DFT results

Formula; Space group; System; experimental value; Theory; Computed lowest direct band-gap energy E_dir [eV]
TlAu₃O₆; C2/m; sheet, 2 monolayers; -; r2SCAN+D3(BJ); 2.156
Cd₅SSe₃Te; R3m; (11-20) facet, film thickness 6.5 Å; -; PBEsol+D3; 1.650
ordered W₀.₄Mo₀.₆S₂; Cm; sheet, 1 layer thick; W0.4Mo0.6S2 (alloy, P63/mmc): optical gap = 1.83 eV (film, 5.2 nm, A exciton peak in optical transmission); rVV10; 1.651
SnPtO₄; C2/m; sheet, 2 monolayers; -; r2SCAN+rVV10; 2.481
Ge3SiC; Cm; (010) surface, 3.7 Å film; -; hybrid DFT (HSE06); 1.348
Hg₃SSe₂; Cc; (010) facet, film thickness 19.3 Å; -; HSEsol; 0.567
InAl₄P₂As₃; Cm; -; -; SCAN+rVV10; 2.232
Nb₂O₃; R-3; -; -; vdW-DF3-opt2; 0.398
LaPtI; P-3m1; sheet, 1 layer thick; -; HSE06+D3; 1.616
Al₅NAs₄; Cm; (010) facet, film thickness 3.8 Å; -; DFT-PBEsol; 2.033
Ca₂AsH; P4/nmm; (100) facet, film thickness 8.7 Å; -; GW (G₀W₀@r2SCAN); 2.969
Ga₂Ge₂O₇; P2₁/c; (010) facet, film thickness 9.7 Å; -; hybrid DFT (HSE06); 3.805
GaAl₃N₂P₂; P3m1; (11-20) facet, film thickness 5.2 Å; -; DFT-PBEsol; 1.452
GeTe; P2₁2₁2₁; sheet, 2 monolayers; -; HSE03; 1.342
K4OBr2; I4/mmm; -; -; hybrid DFT (HSE06); 2.204
Lu₂S₂Te; Immm; (010) facet, film thickness 13.1 Å; -; hybrid DFT (HSE06); 2.740